Calculated properties

We ran PET-OMat-S (machine-learned potential) on ordered In0.5Ga0.5N (P3m1) (remark: without LO-TO splitting) and found that its highest Γ-point phonon frequency is 621 cm-1.
As measured, BaSi2 (orthorhombic, Pnma) has a highest zone-centre phonon of 486 cm⁻¹ (film, Raman microscopy). We ran r2SCAN meta-GGA on cubic barium disilicide (remark: without LO-TO splitting) and found that its highest Γ-point phonon frequency is 351 cm-1.
We ran DFT (PBEsol) on BAlNAs (Pmc2_1) (remark: without LO-TO splitting) and found that its highest Γ-point phonon frequency is 881 cm-1.
We ran DFT-LDA on ordered NaTa0.5Nb0.5O3 (R3) (remark: without LO-TO splitting) and found that its highest Γ-point phonon frequency is 938 cm-1.
We ran DFT (PBE) on Ga2AlAs2Bi (I-4m2) (remark: without LO-TO splitting) and found that its highest Γ-point phonon frequency is 332 cm-1.
We ran DFT (PBE) on HfTiO4 (F-43m) (remark: without LO-TO splitting) and found that its highest Γ-point phonon frequency is 972 cm-1.
As measured, GeO2 (P42/mnm) has a highest zone-centre phonon of 873 cm⁻¹ (rutile-type, 300 K, micro-Raman spectroscopy). We ran DFT (PBEsol) on rutile germania (remark: without LO-TO splitting) and found that its highest Γ-point phonon frequency is 817 cm-1.
When ordered Hf0.25Zr0.25Ti0.5N (Pmmm) is calculated with SevenNet-l3i5 (machine-learned potential) (remark: without LO-TO splitting), the highest Γ-point phonon frequency is 573 cm-1.
When ordered AlP0.5As0.5 (R3m) (-0.75% uniaxial strain along [11-20]) is calculated with DFT (PBE) (remark: without LO-TO splitting), the highest Γ-point phonon frequency is 409 cm-1.
When AgAu2 (Immm) (-4.5% biaxial strain in the (001) plane, other dimensions held) is calculated with EAM (force field) (remark: without LO-TO splitting), the highest Γ-point phonon frequency is 176 cm-1.
When L10 PdFe is calculated with EAM (force field) (remark: without LO-TO splitting), the highest Γ-point phonon frequency is 243 cm-1.
We ran optB86b-vdW on β-NiZn (Pm-3m) (remark: without LO-TO splitting) and found that its highest Γ-point phonon frequency is 241 cm-1.
When Li2TaPO6 (P4/m) (at 4 GPa) is calculated with DFT (PBE) (remark: without LO-TO splitting), the highest Γ-point phonon frequency is 948 cm-1.
We ran MACE-MPA-0 (machine-learned potential) on LiBS2 (R3m) (on the lattice of LiBSe2) (remark: without LO-TO splitting) and found that its highest Γ-point phonon frequency is 815 cm-1.
We ran DFT (PBEsol) on ordered Na0.5Li0.5BF4 (Amm2) (remark: without LO-TO splitting) and found that its highest Γ-point phonon frequency is 1072 cm-1.
We ran DFT (PBEsol) on ordered In0.5Al0.5P (P-4m2) (+1% uniaxial strain along [001], other dimensions held) (remark: without LO-TO splitting) and found that its highest Γ-point phonon frequency is 406 cm-1.
We ran EAM (force field) on Ti4MoAl3 (Cm) (remark: doubtful; without LO-TO splitting) and found that its highest Γ-point phonon frequency is 279 cm-1.
When Pt3NiGe2Si2 (Pm) is calculated with SevenNet-0 (machine-learned potential) (remark: without LO-TO splitting), the highest Γ-point phonon frequency is 326 cm-1.
In experiments on Li2O (antifluorite, Fm-3m), the highest zone-centre phonon is 520 cm⁻¹ (powder, Raman spectroscopy). We ran DFT (PBE) on Li2O (Pn-3m) (remark: without LO-TO splitting) and found that its highest Γ-point phonon frequency is 724 cm-1.
When ThAl (Cmcm) (+1.2% uniaxial strain along [100]) is calculated with r2SCAN meta-GGA (remark: without LO-TO splitting), the highest Γ-point phonon frequency is 343 cm-1.
When ordered Cd0.5Zn0.5Se (R3m) (+1% biaxial strain in the (0001) plane) is calculated with vdW-DF-cx (remark: without LO-TO splitting), the highest Γ-point phonon frequency is 221 cm-1.
When ZrMo2 Laves phase (-0.8% biaxial strain in the (001) plane) is calculated with DFT (PBEsol) (remark: without LO-TO splitting), the highest Γ-point phonon frequency is 338 cm-1.
When SnO2 (rutile, P42/mnm) is measured, the highest zone-centre phonon is 776 cm⁻¹ (single crystal, B2g, Raman). When SnO2 (tin dioxide) (P3_221) is calculated with r2SCAN meta-GGA (remark: without LO-TO splitting), the highest Γ-point phonon frequency is 795 cm-1.
When NbW5 (Cmmm) is calculated with PET-MAD-S 1.6 (machine-learned potential) (remark: without LO-TO splitting), the highest Γ-point phonon frequency is 202 cm-1.